Simulation summary

HSE12 run on Ga6AlP5As2 (Cm, monoclinic), neutral As vacancy defect (site 1 of 2), 42 atoms per supercell finished: theoretical widest gap near the Fermi level = 0.928 eV, theoretical gap between filled and empty levels = 0.671 eV, net spin moment of the cell = 1 μB, largest spin moment on one atom = 0.196 μB
HSE06 hybrid DFT run on Fr2ZnF4 (I4/mmm, tetragonal), S at the F position (next to 1 Zn), 1 out of 20 (remark: doubtful: the run may have ended in a false, metastable or unconverged electronic or spin state) finished: theoretical widest gap near the Fermi level = 3.840 eV, theoretical gap between filled and empty levels = 0.000 eV, largest spin moment on one atom = 0.599 μB
DSH run on Cs5CuBi2 (R-3m), neutral Bi vacancy, 32-atom cell (remark: doubtful) finished: theoretical widest gap near the Fermi level = 0.615 eV
r2SCAN meta-GGA run on CdHg2Zn3S6 (P3m1), B substituting for Zn (site 2 of 3), 1 in 9 finished: theoretical widest gap near the Fermi level = 0.387 eV, theoretical gap between filled and empty levels = 0.000 eV
HSE06 hybrid DFT run on Ga7Te10 (R32), Ag substituting for Te (site 2 of 5), 1 in 20 finished: theoretical widest gap near the Fermi level = 1.148 eV, theoretical gap between filled and empty levels = 0.000 eV
HSE06 hybrid DFT run on In2AlP3 (C222_1, orthorhombic), Sn at the In position (site 1 of 2), 1 out of 8 finished: theoretical widest gap near the Fermi level = 1.448 eV, theoretical gap between filled and empty levels = 0.000 eV
r2SCAN0 run on Ga2AlN3 (P-4m2, tetragonal), neutral Ga vacancy defect (site 1 of 3), 48 atoms per supercell (remark: doubtful: the cell, or its vacuum, may be too small for this result) finished: theoretical widest gap near the Fermi level = 2.054 eV, theoretical gap between filled and empty levels = 2.054 eV, net spin moment of the cell = 1 μB, largest spin moment on one atom = 0.421 μB; vs experimental value: Ga2AlN3 (alloy, P63mc): band gap 4.09 eV (film, photoluminescence peak)
TM run on ordered Mg0.5Cd0.25Zn0.25O (P-4m2, tetragonal) finished: theoretical widest gap near the Fermi level = 1.330 eV, theoretical gap between filled and empty levels = 1.330 eV